First-principles data

Compound & Space group & measured & Functional & Result \\
\hline
Sr3MgSb2O9 & P-3m1 & - & r2SCAN & shear modulus 95.9 GPa; Young's modulus 236 GPa; Poisson ratio 0.23; density 5.87 g/cm³; hydrostatic bulk modulus 145 GPa; universal anisotropy index 0.02 \\
GaZr$_{2}$C & R3m & - & r2SCAN & colour CIELAB (L*) 71; colour CIELAB (a*) 2; colour CIELAB (b*) -1; colour CIELAB (C*) 2 \\
CaTaIr2 & P4/mmm & - & r2SCAN & unscreened plasma energy of free electrons 3.93 eV; least unscreened plasma energy over polarisations 3.68 eV; lowest plasmon 12.17 eV; sunlight absorbed by an opaque piece 47 %; daylight through a 10 nm film 25 %; width of hyperbolic range 0.00 eV \\
AgNi$_{2}$CoN & P4/mmm & - & r2SCAN & wavelength (dip in reflectance) 500 nm; reflectance (dip in reflectance) 38 % \\
CoMoNb$_{2}$ & P4/mmm & - & r2SCAN & mean Bader basin volume (Nb) 14.9 Å³; mean Bader basin volume (Mo) 17.9 Å³; mean Bader basin volume (Co) 15.2 Å³ \\
ThCr2Si2-type LaCo2P2 & I4/mmm & - & r2SCAN & field gradient Vzz (La) -2.70 ×10²¹ V/m²; field gradient's asymmetry (La) 0.00; quadrupole coupling size (La) 13.5 MHz; highest NQR line (La) 2.89 MHz; field gradient Vzz (Co) -1.35 ×10²¹ V/m²; field gradient's asymmetry (Co) 0.00 \\
tetragonal MnLiO$_{2}$ & - & MnLiO2 (Pmmn): ordered moment = 3.69 μB (for Mn, 11 K, neutron powder diffraction) & HSE06 & sizes of the largest moments within atomic spheres (Mn) 3.30 μB \\
Zr$_{3}$C$_{2}$ & C2/m & - & r2SCAN & reflectance (450 nm) 37 %; reflectance (550 nm) 44 %; reflectance (633 nm) 44 %; reflectance (650 nm) 45 % \\
AgLaSe$_{2}$ & Cc & - & r2SCAN+rVV10 & nearest neighbours (Ag–Se) 2.65 Å; nearest neighbours (La–Se) 2.96 Å \\
PtPdTe$_{4}$ & P2/m & - & r2SCAN+rVV10 & shear modulus 32.4 GPa; Young's modulus 82.3 GPa; Poisson ratio 0.27; density 9.10 g/cm³; hydrostatic bulk modulus 53.8 GPa; universal anisotropy index 1.6 \\
Zr4RhZn3 & P4/mmm & - & r2SCAN & bulk modulus 126 GPa \\
TiHfCrO$_{6}$ & P4$_{2}$nm & - & r2SCAN+U & electrons per atom (filled shells, Cr 3d) 3.9; band centre from the valence band top (filled shells, Cr 3d) -3.13 eV; electrons per atom (filled shells, Hf 5d) 1.6; band centre from the valence band top (filled shells, Hf 5d) -3.90 eV; electrons per atom (filled shells, Ti 3d) 1.8; band centre from the valence band top (filled shells, Ti 3d) -3.75 eV \\